First-principles data

compound & space group & system & measured & functional & remark & result \\
\hline
lithium niobite (LiNbO$_2$) & P6$_3$/mmc, hexagonal & - & a = 2.921, c = 10.459 Å (diffraction) & r2SCAN meta-GGA & - & length of lattice vector a 2.903 Å; c-axis length 10.42 Å \\
tristrontium aluminate (Sr$_3$Al$_2$O$_6$) & I4/mmm, tetragonal & (101) face, d$_{slab}$ = 3.7 Å & - & r2SCAN meta-GGA & - & IP 5.04 eV \\
YCu3Ga2 & Cmmm & Ag substituting for Cu (8-fold site), 1 in 18 & - & DFT (PBEsol) & - & average DOS within approximately ±0.4 eV of the Fermi level 0.369 states/eV per atom \\
BaPb$_2$C$_2$O$_6$F$_2$ & R-3m, rhombohedral & lead-site indium, 1 out of 8 & - & DD-r2SCANH & doubtful & calculated largest eigenvalue gap in the neighborhood of the Fermi level 3.110 eV \\
Ag9Cu & C2/m & (100) surface, 9.9 Å film & - & HSE06 hybrid DFT & - & WF 4.12 eV \\
Y3Ir2AgIn3 & P31m & Pd substituting for Ir, 1 in 6 & - & rev-vdW-DF2 & - & average DOS within approximately ±0.4 eV of the Fermi level 0.603 states/eV per atom \\
silica (SiO$_2$) & I-42d, tetragonal & silicon-site antimony, 1 out of 16 & - & DD-RSH-CAM & - & calculated gap between the highest occupied and lowest unoccupied levels 4.564 eV; net magnetic moment of the simulation cell (spin only) 1 Bohr magnetons; maximum spin magnetic moment on a single atom 0.159 Bohr magnetons \\
LiVF$_4$ & Cmmm, orthorhombic & - & - & DFT (PBEsol) & - & length of lattice vector a 6.384 Å; lattice parameter b 6.621 Å; c-axis length 3.062 Å; calculated density 3.435 g/cm^3; average nearest-neighbour interatomic distance 1.934 Å; shortest interatomic distance 1.881 Å \\
Rb$_2$NaMnF$_6$ & - & (100)-oriented slab, around 12 angstroms thick, outermost fluorine swapped out for chlorine & - & DFT (PBEsol) & - & maximum spin magnetic moment on a single atom 3.411 Bohr magnetons \\
Hf$_4$Pd & I4/mmm, tetragonal & (110) face, d$_{slab}$ = 9.0 Å & - & BLYP & - & average DOS within approximately ±0.2 eV of the Fermi level 1.086 states/eV per atom \\
RbMo₃Se₃(0001) surface & P6₃/m & 11.2 Å thick layer & - & HLE16 & - & WF 5.01 eV \\
Pd$_8$Zn$_2$Sb & C2/m, monoclinic & (110) face, d$_{slab}$ = 3.9 Å & - & DFT (PBEsol) & doubtful & average DOS within approximately ±0.2 eV of the Fermi level 0.532 states/eV per atom \\
Lu$_3$Au$_3$Sb$_4$ & I-43d, cubic & antimony-site arsenic, 1 out of 16 & - & HSE06 hybrid DFT & - & substitutional energy 0.07 eV \\
PtCu3Zn4 & Pmma & neutral Zn vacancy (site 1 of 2), 32-atom cell & - & r2SCAN meta-GGA & - & average outward movement of the atoms coordinating the defect site -0.033 Å; maximum displacement of a host atom from its unrelaxed position 0.068 Å \\
La$_6$Mn$_2$InGaS$_{14}$ & P3, trigonal & - & - & HSE06 hybrid DFT & not the ground state & arithmetic mean of the Voigt and Reuss shear moduli 28.88 GPa; Hill-averaged Young's modulus 73.43 GPa; maximum spin magnetic moment on a single atom 4.507 Bohr magnetons; enthalpy of mixing ΔH$_{mix}$ from the P63 end members La$_3$MnGaS$_7$ and La$_3$MnInS$_7$ 1.467 meV/atom; Poisson's ratio ν$_H$ in the Hill approximation 0.271; isotropic aggregate V$_P$ 4.455 km/s \\
MgY$_2$Cu$_2$ & P4/mbm, tetragonal & - & - & DFT (PBEsol) & - & enthalpy of formation -0.23 eV/atom \\
ytterbium oxybromide (YbOBr) & P4/nmm, tetragonal & isolated sheet, 3-layer-thick film & - & HSE06+D3(BJ) & - & calculated electronic band gap 0.00 eV \\
CoPt & - & (10-10)-oriented slab, around 9 angstroms thick, outermost platinum swapped out for nickel & - & r2SCAN meta-GGA & - & WF 5.00 eV \\
La$_8$Ru$_3$Pt$_2$ & P-1, triclinic & neutral lanthanum-on-ruthenium antisite defect (7-fold site), 26-atom supercell & - & r2SCAN meta-GGA & - & maximum displacement of a host atom from its unrelaxed position 1.705 Å \\
LiSr$_2$RuO$_6$ & I4/m, tetragonal & (100) face, d$_{slab}$ = 10.9 Å & - & r2SCAN meta-GGA & - & surface formation energy 0.93 J/m² \\
Fe$_2$Ni$_7$ & P-31m, trigonal & (0001) face, d$_{slab}$ = 12.0 Å & - & optB88-vdW & - & average DOS within approximately ±0.2 eV of the Fermi level 1.069 states/eV per atom; spin polarization ratio near the Fermi energy -70.72 %; maximum spin magnetic moment on a single atom 2.627 Bohr magnetons \\
Sc$_2$SbTe & P4/mmm, tetragonal & - & - & BEEF-vdW & - & average DOS within approximately ±0.2 eV of the Fermi level 0.541 states/eV per atom; avg. Fermi velocity v$_F$ 4.951 10⁵ m/s \\
CaCdI$_4$ & C2/m, monoclinic & iodine-site selenium (next to 1 Ca and 2 Cd), 1 out of 24 & - & r2SCAN+D3(BJ) & - & calculated largest eigenvalue gap in the neighborhood of the Fermi level 1.966 eV; calculated gap between the highest occupied and lowest unoccupied levels 0.727 eV \\
TaMo$_4$Si$_3$ & C2/c, monoclinic & neutral molybdenum-on-tantalum antisite defect, 32-site supercell, all Δμ = 0 relative to the elemental phases & - & PET-MAD-S 1.6 (machine-learned potential) & - & defect formation energy -0.15 eV \\